Computed values

formula  space group  system  functional  remark  result  expt.
sodium magnesium aluminum telluride (NaMgAl13Te20)  #1  -  DFT (r2SCAN)  -  optical dielectric constant calculated with r2SCAN 6.71  -
zinc beryllium telluride (ZnBe3Te4)  #156  -  DFT (r2SCAN)  -  shear modulus G 36 GPa; tensile modulus 89 GPa  -
barium zirconium oxide (Ba2Zr2O5)  #123  neutral missing oxygen atom  r2SCAN with the RPA's correction  -  RPA-corrected oxygen vacancy formation energy 6.39 eV  -
titanium tungsten nitride (Ti8W3N12)  #12  rich: N  DFT (r2SCAN)  -  γ (most stable face and termination, N-rich limit) 1.63 J m⁻²; work function Φ for the most stable facet and termination at the N-rich limit 2.91 eV  -
Cu2Hf3Ir3Sb3Sc2Sn2  #44  (101) surface plane  DFT (r2SCAN)  may be polar  surface formation energy 1.71 J m⁻²  -
AsOSmZn  #166  start: r²SCAN  G₀W₀@r2SCAN  4f levels left out  G0W0-corrected r2SCAN minimum direct band gap 1.91 eV; energy of the minimum direct gap above Eg in r²SCAN-based G₀W₀ 0.10 eV  AsOSmZn (P4/nmm): band gap = 1.9 eV (optical)
TlBiO3  R-3  -  vdW-DF3-opt2  -  net magnetization 0.00 Bohr magnetons per atom  -
LiCu15InB15S32  P1  -  B3LYP  -  E_f -0.45 eV/atom  -
GeO6Sn2  #14  -  hybrid DFT (HSE06)  -  theoretical Eg (direct) 3.22 eV; theoretical fundamental gap including spin–orbit effects 3.21 eV  -
Cu15KS16Si8Te16Zn8  #1  non-spin-polarized  r2SCANh  -  calculated density 5.00 g/cm^3  -
TaNbInC  P63/mmc  (0001) surface, sites: 2  RPA, on RPBE's structures  -  RPA adsorption energy of CO -0.04 eV  -
lutetium aluminum carbide (LuAl3C3)  #160  -  DFT (r2SCAN)  -  net magnetization 0.00 Bohr magnetons per atom  -
V4Mn5Al intermetallic  #83  -  DFT (r2SCAN)  -  average energy of a set of vacancies 2.45 eV  -
Lu4Cu3Ag intermetallic  #229  -  DFT (r2SCAN)  -  incompressibility 85 GPa  -
hexagonal gallium(II) sulfide  -  (0001) surface plane  DFT (r2SCAN)  -  surface formation energy 0.02 J m⁻²  -
HN5Nb2Sc2  #5  -  DFT (r2SCAN)  -  E_f -1.44 eV/atom  -
Ba2Ti13O22  Cc  -  r2SCAN+U  -  site magnetic moment (max.) 0.66 μ_B; saturation magnetisation μ_0M_s 0.00 T  -
β-SnSe  Cmcm  -  optB86b-vdW  -  E_f -0.46 eV/atom  formation enthalpy = -94.5 kJ/mol (β, 298 K)
C15 Fe2Zr  -  -  DFT (r2SCAN)  -  magnetovolume expansion 10.53 %; magnetic deformation ΣM 1.99 %  -
AlGa2Hg2InS8  #81  -  HSE06+D3  -  E_f -0.73 eV/atom  -
AgCaFS  #49  -  the study of doping limits (r2SCAN+rVV10, against HSE06's band edges)  -  p-type dopability limit above the valence band edge -0.26 eV; CBM energy minus n-type Fermi-level pinning energy 1.75 eV  -
Pd3Pt3GeSb2  P-62m  -  DFT (LDA)  -  calculated density 13.79 g/cm^3; decomposition energy ΔEd (compound minus competing phases) 59 meV per atom; electronic density of states at the Fermi level N(EF) 0.50 per eV per atom  -
AlRhO3  R3c  -  hybrid DFT (HSE06)  -  theoretical Eg (direct) 3.74 eV; calculated density 6.25 g/cm^3; decomposition energy ΔEd (compound minus competing phases) 45 meV per atom  -
VCoRu3Al3 intermetallic  #166  -  DFT (r2SCAN)  -  V/N 12.8 Å³ per atom  -